Simulation summary

tetragonal lanthanum orthovanadate (LaVO4) in #88 by r²SCAN (remark: without LO-TO splitting) => ω_max(Γ) 851 1/cm [measured: LaVO4 (monoclinic monazite, P21/c): highest zone-centre phonon 874.1 cm⁻¹ (powder, 300 K, Raman spectroscopy)]
monoclinic InSbF6 in #12, [100], [010] shear strain component = +1.5% by HSE (remark: doubtful: the cells may differ in a second way, such as a distortion that only some of them made, so their differences needn't come from the stated change) => computed minimum vertical band gap 4.881 eV
tetragonal WPt3Zn2 in #123 by HSEsol => volume per atom 14 Å³ per atom
orthorhombic Ba2Br5 in #72, -1.5% biaxial strain parallel to (001) by optPBE-vdW => strain energy 2.797 meV atom⁻¹, average in-plane normal stress (+ tensile, − compressive) -0.869 GPa
Ag2CdSe4 in I41/a by r²SCAN => density of electronic states g(E) within roughly 0.4 eV on either side of the Fermi level 0.333 states/eV per atom
orthorhombic Sc4As3S in #65, -2% biaxial strain parallel to (001) by PET-MAD-S 1.6 (machine-learned potential) => lowest zone-center optical phonon frequency (negative if imaginary) 101.9 1/cm
cubic Cr2MoFe in #225 by MACE-MPA-0 (machine-learned potential) (remark: not the ground state) => volume per atom 13 Å³ per atom
trigonal LaLuCN2O2 in #156 by r²SCAN => CBM effective mass 0.80 m_e
Al4Pt2GaSi in P-6m2 by r²SCAN => mass per unit volume 7.743 g/cc, mean nearest-neighbor separation 2.507 Å, cell parameter a 4.431 Å, unit-cell parameter c 7.515 Å, average Al-site bond length (11 nearest neighbors) 2.787 Å
trigonal TiMo2Si2C5 in #156 by DFT-LDA => volume per atom 11 Å³ per atom
tetragonal CdY2Ag in #123 by DFT-LDA => density of electronic states g(E) within roughly 0.2 eV on either side of the Fermi level 1.021 states/eV per atom, ⟨vF⟩ 2.728 10⁵ m/s
monoclinic Cs3TlIn2O6 in #12 by r²SCAN => directional harmonic mean hole mass ⟨1/mh*⟩⁻¹ 1.779 m_e, Γ-point frequency of the computational cell's topmost phonon branch 451.9 1/cm, enthalpy of mixing ΔH_mix from the R-3m end members CsTlO2 and CsInO2 0.676 meV atom⁻¹